Calculated properties

InAlN2 (space group R3m), +0.8% uniaxial strain along [0001] | PBE+D3 | volume: 13.2 Å³/atom
tetragonal ordered Cs₀.₅Rb₀.₅Cl₀.₅I₀.₅ (space group P4mm), biaxial ε∥ = -2.4%, (001) plane | PBEsol | volume: 45.6 Å³/atom
Sr2ScReO6 (space group Fm-3m), +0.75% biaxial strain in the (001) plane | PBEsol | volume: 12.8 Å³/atom
trigonal ordered Hf₁.₅Zr₀.₅NbN₃ (space group P3m1) | PET-OMat-S (machine-learned potential) | volume: 11.5 Å³/atom
chalcopyrite CuGaTe2 (space group I-42d) | PBEsol+D3 | volume: 26.5 Å³/atom
Hf3MoC4 (space group R-3m), +2.25% biaxial strain in the (0001) plane | PET-MAD-S 1.6 (machine-learned potential) | volume: 12.2 Å³/atom
cubic Sr₂TiMnO₆ (space group Fm3̄m), biaxial ε∥ = +2.4%, (001) plane | LDA | volume: 11.3 Å³/atom
orthorhombic ZrPt₂Si₃ (space group Pmc2₁) | r2SCAN | volume: 16.3 Å³/atom
WZ InAs, ε_[11̄00] = -2%, uniaxial | GFN1-xTB (tight binding) | volume: 27.9 Å³/atom [measured: unstrained InAs (F-43m): volume = 27.79 Å³/atom (diffraction)]
tetragonal TaRuCoAl (space group P4mm) | MACE-MPA-0 (machine-learned potential) | volume: 14.0 Å³/atom
CaMgF4 (space group Cmmm), +3.6% uniaxial strain along [100] | LDA | volume: 13.2 Å³/atom
ScInN2 (space group P-4m2) | revPBE | volume: 15.7 Å³/atom
HfTiCu2Ge2 (space group I4mm), +2.4% biaxial strain in the (110) plane | SevenNet-0 (machine-learned potential) | volume: 16.2 Å³/atom
monoclinic WVSe₄ (space group P2₁/c), magnetic moments reversed on every other (001) plane | PBEsol | volume: 18.7 Å³/atom
monoclinic ordered Ba₀.₅Ca₀.₅TiO₃ (space group Pm) | rigid-ion Morse (force field) (remark: doubtful) | volume: 12.1 Å³/atom
B1 LaP | PBEsol | volume: 26.7 Å³/atom [measured: volume = 27.18 Å³/atom (diffraction)]
trigonal PbSiGe₂ (space group P3m1), biaxial ε∥ = +1.6%, (0001) plane | PBE | volume: 27.9 Å³/atom
cubic Hf₃WC₄ (space group Pm3̄m) | MACE-MPA-0 (machine-learned potential) | volume: 11.9 Å³/atom
Ag2TaSbO6 (space group R-3) | PBE | volume: 12.3 Å³/atom
Cs2SnCdI6 (space group P4/m) | PET-OMat-S (machine-learned potential) | volume: 46.2 Å³/atom
monoclinic Ru₄PdNi₃Si₄ (space group Pm), ε_[010] = +1%, uniaxial | PBEsol | volume: 12.3 Å³/atom
cubic TiSiO₄ (space group F4̄3m) | WC | volume: 20.7 Å³/atom
Se (space group C2/m), at 4.5 GPa | LDA | volume: 21.3 Å³/atom [measured: Se (P21/c) at ambient pressure: volume = 29.25 Å³/atom (150 K, diffraction)]
trigonal ordered Ga₀.₅Sc₀.₅N (space group P3m1) | SevenNet-0+D3(BJ) (machine-learned potential) | volume: 12.9 Å³/atom